Compound	Space group	System	Theory	Remark	Result	expt.
Mo-Co compound MoCo$_2$	Fd$\bar{3}$m	using the NbCo$_2$ cell parameters	PET-OMat-S (machine-learned potential)	-	shear modulus (Hill average) 103.1 GPa; Young's modulus (Hill average) 260.4 GPa; elastic constant C11 317.6 GPa; elastic constant C12 115.9 GPa; elastic constant C44 104.6 GPa; Poisson's ratio (Hill average) 0.263	-
tetragonal Mg4SSeTe2	P-42m, no. 111	-	PET-OMat-S+D3(BJ) (machine-learned potential)	-	shear modulus (Hill average) 13.30 GPa; Young's modulus (Hill average) 36.36 GPa; elastic constant C11 57.35 GPa; elastic constant C12 41.63 GPa; elastic constant C13 39.35 GPa; elastic constant C33 55.12 GPa	-
hexagonal-diamond Ge	-	-	DFT-PBEsol	-	shear modulus (Hill average) 47.15 GPa; Young's modulus (Hill average) 114.1 GPa; elastic constant C11 135.4 GPa; elastic constant C12 36.52 GPa; elastic constant C13 23.56 GPa; elastic constant C33 153.0 GPa	Ge (Fd-3m): shear modulus 55.3 GPa, Young's modulus 132 GPa
kappa-AlCFe$_3$	-	-	PET-OMat-S (machine-learned potential)	-	shear modulus (Hill average) 130.8 GPa; Young's modulus (Hill average) 326.7 GPa; elastic constant C11 449.5 GPa; elastic constant C12 100.0 GPa; elastic constant C44 107.7 GPa; Poisson's ratio (Hill average) 0.248	-
trigonal Se	P3221	-	DFT-r2SCAN	doubtful: it relaxed to a cell whose proportions differ from the given one's by over 8%	shear modulus (Hill average) 7.76 GPa; Young's modulus (Hill average) 19.72 GPa; elastic constant C11 13.57 GPa; elastic constant C12 5.44 GPa; elastic constant C13 13.98 GPa	shear modulus 9 GPa, Young's modulus 23.4 GPa (trigonal, isotropic value calculated from elastic data), C11 18.7 GPa (hexagonal, single crystal, 300 K), C12 7.1 GPa (hexagonal, single crystal, 300 K), C13 26.2 GPa (hexagonal, single crystal, 300 K)
Ge$_7$Si$_5$Sn$_2$	Imm2	Imm2-type order, 29% pairs of dissimilar atoms	PET-OMAD-S (machine-learned potential)	-	shear modulus (Hill average) 36.82 GPa; Young's modulus (Hill average) 93.31 GPa; Poisson's ratio (Hill average) 0.267; Vickers hardness (empirical estimate) 5.560 GPa; longitudinal speed of sound in a polycrystal 5.041 km/s; transverse speed of sound in a polycrystal 2.842 km/s	-
ScNbP2	Pmc21	-	MACE-MPA-0 (machine-learned potential)	-	shear modulus (Hill average) 55.86 GPa; Young's modulus (Hill average) 147.8 GPa; highest zone-centre vibration of the computed cell 295.2 cm⁻¹; Poisson's ratio (Hill average) 0.323; longitudinal speed of sound in a polycrystal 6.368 km/s; transverse speed of sound in a polycrystal 3.259 km/s	-
CSiSnTa	Pmn2$_1$	-	MACE-MPA-0 (machine-learned potential)	doubtful: it relaxed to a cell whose proportions differ from the given one's by over 8%	shear modulus (Hill average) 59.00 GPa; Young's modulus (Hill average) 153.9 GPa; Poisson's ratio (Hill average) 0.304; longitudinal speed of sound in a polycrystal 4.827 km/s; transverse speed of sound in a polycrystal 2.560 km/s; elastic Debye temperature 340.4 K	-
Ag2PdSn	P3m1	-	PET-OMat-S (machine-learned potential)	-	shear modulus (Hill average) 14.41 GPa; Young's modulus (Hill average) 40.71 GPa; elastic constant C11 84.01 GPa; elastic constant C12 65.33 GPa; elastic constant C13 72.78 GPa; elastic constant C33 128.9 GPa	-
AsBIn$_4$Sb$_4$	R3m	-	PET-OMAD-S (machine-learned potential)	-	shear modulus (Hill average) 20.81 GPa; Young's modulus (Hill average) 54.67 GPa; elastic constant C11 74.46 GPa; elastic constant C12 32.54 GPa; elastic constant C13 32.78 GPa; elastic constant C33 97.34 GPa	-
Al$_2$In$_3$PSb$_4$	R3m	-	PET-MAD-S 1.6 (machine-learned potential)	-	shear modulus (Hill average) 23.32 GPa; Young's modulus (Hill average) 60.47 GPa; elastic constant C11 81.01 GPa; elastic constant C12 32.80 GPa; elastic constant C13 30.04 GPa; elastic constant C33 98.56 GPa	-
ordered In$_{0.5}$Al$_{0.5}$N	P3m1	-	DFT-PBEsol	-	shear modulus (Hill average) 76.03 GPa; Young's modulus (Hill average) 197.3 GPa; elastic constant C11 264.0 GPa; elastic constant C12 109.5 GPa; elastic constant C13 96.13 GPa	-